[r2SCAN+SOC] tetragonal Pt₉RuMg₂ (P4/mmm), Pd substitutional on Ru, on 1 of 4 sublattice sites: density of states N(E) averaged over approximately E_F ± 0.4 eV = 0.881 states/eV per atom
[r²SCAN] In₂Sc₃Se₆, film, in (010) orientation,, ~12 Å thick, indexed on the ordered crystal's axes, outermost In replaced by Ga: WF = 5.1 eV
[HSE06] BaAg2InSe4 (I-42m), (100) surface, 7.2 Å film: WF = 6.1 eV
[MS2] orthorhombic HgMg₃Te₂Se₂ (Cmm2) (remark: doubtful: it includes the strain energy of another functional's geometry): formation energy from the elements = -0.9 eV atom⁻¹
[PBEsol] tetragonal RhLa₂CaBa (P4/mmm), neutral interstitial O, 30-atom host supercell: density of states N(E) averaged over approximately E_F ± 0.4 eV = 1.098 states/eV per atom
[PBEsol] rhombohedral NbHf₆C₇ (R-3m): density of states N(E) averaged over approximately E_F ± 0.4 eV = 0.202 states/eV per atom
[SG4] layered perovskite Sr2RuO4 (I4/mmm), H substituting for O (next to 1 Ru), 1 in 20 (remark: doubtful: the average over energy may be far from the value at the Fermi level itself, and can even change the other way): density of states N(E) averaged over approximately E_F ± 0.4 eV = 0.474 states/eV per atom
[MS1] monoclinic C₃N₂H₄I (C2/m), nanosheet, 1-layer: EA = 2.8 eV
[rev-vdW-DF2] monoclinic Bi₂As₂Se₄TeS (P2/m) (remark: doubtful: the gap is so narrow that the bands may be inverted): electron band mass = 0.14 m0
[r²SCAN] orthorhombic Rh₂Co₃Ru₃ (Pmm2): volume = 13 Å3/atom
[AM05] rhombohedral Sc₃Y₅Sb₈ (R-3m), neutral Sb-site vacancy (next to 3 Sc and 3 Y), 32-atom host supercell: computed energy gap between occupied and unoccupied states = 0.000 eV
[PBEsol] cubic Fe₄CeAs₁₂ (Im-3), neutral interstitial N, 34-atom host supercell: total spin magnetic moment of the cell = 0.966 μB, max. atomic spin moment m_s = 0.173 μB
[r²SCAN] (0 0 1)-oriented tetragonal AlTa₂ surface (I4₁/amd), 12.9 Å thin film: average distance from each atom to its closest neighbor = 2.809 angstrom, geometric slab thickness excluding atomic radii = 10.86 angstrom, minimum interatomic distance = 2.808 angstrom
[r²SCAN] TiIr (Cmcm), (010) surface, 4.1 Å film (remark: doubtful: the cells may differ in a second way, such as a distortion that only some of them made, so their differences needn't come from the stated change): density of states N(E) averaged over approximately E_F ± 0.4 eV = 0.878 states/eV per atom
[PBEsol] triclinic Al₃Cu₄Ir₃ (P-1): lattice parameter a = 2.825 angstrom, unit-cell parameter b = 5.847 angstrom, unit-cell parameter c = 8.525 angstrom
[optB88-vdW] Fe2IrRh6 (C2/m): density of states N(E) averaged over approximately E_F ± 0.2 eV = 1.226 states/eV per atom, spin polarisation near the Fermi level = 21.21 %, max. atomic spin moment m_s = 2.682 μB
[PBEsol] (11-20)-oriented rhombohedral NiRuTa₂Si₂ surface (R3m), 4.1 Å thin film (remark: doubtful: the gap is so narrow that the bands may be crossed or inverted): computed E_gap = 0.0 eV
[HSE06+D3(BJ)] trigonal SnZrS₃Se (P3m1), Ta substitutional on Zr (site 2 of 2), on 1 of 6 sublattice sites: computed energy gap between occupied and unoccupied states = 0.000 eV
[PBEsol] (11-20)-oriented trigonal TlAg₂NaSe₂ surface (P-3m1), 11.1 Å thin film: surface energy = 0.4 J m⁻²
[PET-OMat-S (machine-learned potential)] monoclinic CuCo₂VZr₂ (C2/m): volume = 15 Å3/atom
[LDA] trigonal NiFeTe (P-3m1): lowest q = 0 optical phonon frequency ν_opt (minus sign if imaginary) = 72.27 cm-1
[HSE06] trigonal Sn₂AuRh (P-3m1): computed E_gap = 0.0 eV
[HSE06] triclinic BiIn₁₀Au₄ (P-1), neutral Au-site vacancy (site 1 of 2), 30-atom host supercell, chemical potentials taken from the elemental phases (remark: doubtful: it includes the strain energy of another functional's geometry): formation energy = 1.2 eV
[HSE06] monoclinic PtCs₂IClBr₂ (Pm): formation energy from the elements = -1.4 eV atom⁻¹
[r2SCAN+D3(BJ)] tetragonal MgRbH₂F (P4/mmm), neutral Mg self-interstitial, 40-atom host supercell: computed largest E_g near the Fermi energy = 2.338 eV, computed energy gap between occupied and unoccupied states = 1.147 eV
[r²SCAN] monoclinic Sn₃Pb₃S₄TeSe (Cm) (remark: doubtful: the gap is so narrow that the bands may be crossed or inverted): computed E_gap = 0.0 eV
[PBEsol+DMFT] Nb2GaC MAX phase (P63/mmc), O substituting for C, 1 in 8: largest long-lived d-shell local moment in the paramagnetic state = 0.117 μB, largest equal-time local magnetic moment of any d shell = 1.704 μB
[HISS+SOC] (1 0 0)-oriented tetragonal Hg₂CdS₃ surface (I-4m2), 8.3 Å thin film: ionisation energy = 6.6 eV
[HSE06] (0 1 0)-oriented orthorhombic Pd₃Co₃Fe surface (Imm2), 8.9 Å thin film (remark: doubtful: it includes the strain energy of another functional's geometry): surface energy = 1.7 J m⁻²
[r²SCAN] K8Na3Tl13 (R-3m): lattice parameter a = 11.12 angstrom, unit-cell parameter c = 23.36 angstrom; vs measured: a = 11.089, c = 23.154 Å (X-ray diffraction)
[rev-vdW-DF2] SbS (P-3m1): lattice parameter a = 3.993 angstrom, unit-cell parameter c = 22.05 angstrom
[PBEsol] cubic PtCaP (P2₁3), neutral interstitial O, 24-atom host supercell, chemical potentials taken from the elemental phases: formation energy = -2.8 eV